Computed values

r2SCAN+rVV10 run on V2Ni3Pd (Pmm2, orthorhombic) finished: theoretical energy band gap = 0.0 eV
HSEsol run on Zr2WNi (P4/mmm, tetragonal) finished: density of states N(E) averaged over approximately E_F ± 0.2 eV = 0.662 states/eV per atom, average v_F = 4.470 10⁵ m/s
PBEsol+D3 run on ordered In0.2Ga0.8P (I-4, tetragonal) finished: theoretical min. direct gap = 1.538 eV
PET-OMat-S (machine-learned potential) run on LaYRhNi (Amm2, orthorhombic) (remark: without LO-TO splitting) finished: ω_max(Γ) = 148 cm-1
MACE-MPA-0 (machine-learned potential) run on Zn5AuCu2 (I4/mmm) finished: lowest optical-branch frequency at the BZ center (negative for an imaginary mode) = 66.89 cm-1
PBEsol+D3(BJ) run on KLaAg2I6 (R3, rhombohedral) (remark: doubtful) finished: m_h* (harmonic average over directions) = 0.999 mₑ
PET-MAD-S 1.6 (machine-learned potential) run on La3ZnIn2 (P4/mmm, tetragonal), under biaxial strain of +1.5% in the (001) plane finished: energy relative to the unstrained structure = 0.660 meV/atom, avg. in-plane stress (+ = tension) = 0.259 GPa
MACE-MPA-0 (machine-learned potential) run on Ti2W2CN (Imm2) (remark: doubtful: it relaxed to a cell whose proportions differ from the given one's by over 8%) finished: Hill shear modulus = 86.88 GPa, VRH Young's modulus = 231.5 GPa, ν (Hill average) = 0.332, aggregate compressional wave velocity V_P = 5.684 km s⁻¹, transverse sound velocity v_t of the polycrystalline aggregate = 2.848 km s⁻¹, elastic Debye temperature θ_D = 408.2 K
HSE12s run on TaNbP2 (Pmm2), -0.75% biaxial strain in the (010) plane finished: volume = 15 A^3/atom
r²SCAN run on Mg6Ga2N (Fm-3m, cubic) finished: lowest optical-branch frequency at the BZ center (negative for an imaginary mode) = 82.29 cm-1
GGA-PBEsol run on Sc2Ge2S7 (C2/m, monoclinic) finished: m_e* = 0.24 mₑ
r²SCAN run on YMn2Sn2 (Fmmm, orthorhombic) (remark: doubtful: the cells may be in different spin or electronic states, so their differences needn't come from the stated change) finished: highest Γ-point phonon frequency of the simulation cell = 237.2 cm-1
rVV10 run on β-InSe (P63/mmc), +1% uniaxial strain along [11-20] finished: lowest optical-branch frequency at the BZ center (negative for an imaginary mode) = 15.48 cm-1
optB88-vdW run on Ta5Ru (Cmmm) finished: density of states N(E) averaged over approximately E_F ± 0.2 eV = 0.805 states/eV per atom
r²SCAN run on Zn6Ag2B (Fm-3m, cubic) (remark: doubtful) finished: density of states N(E) averaged over approximately E_F ± 0.2 eV = 0.352 states/eV per atom
PET-OMat-S (machine-learned potential) run on Li2ZnSi (F-43m, cubic) finished: volume = 14 A^3/atom; vs lab value: Li2ZnSi (P-3m1): volume 16.06 Å³/atom (diffraction)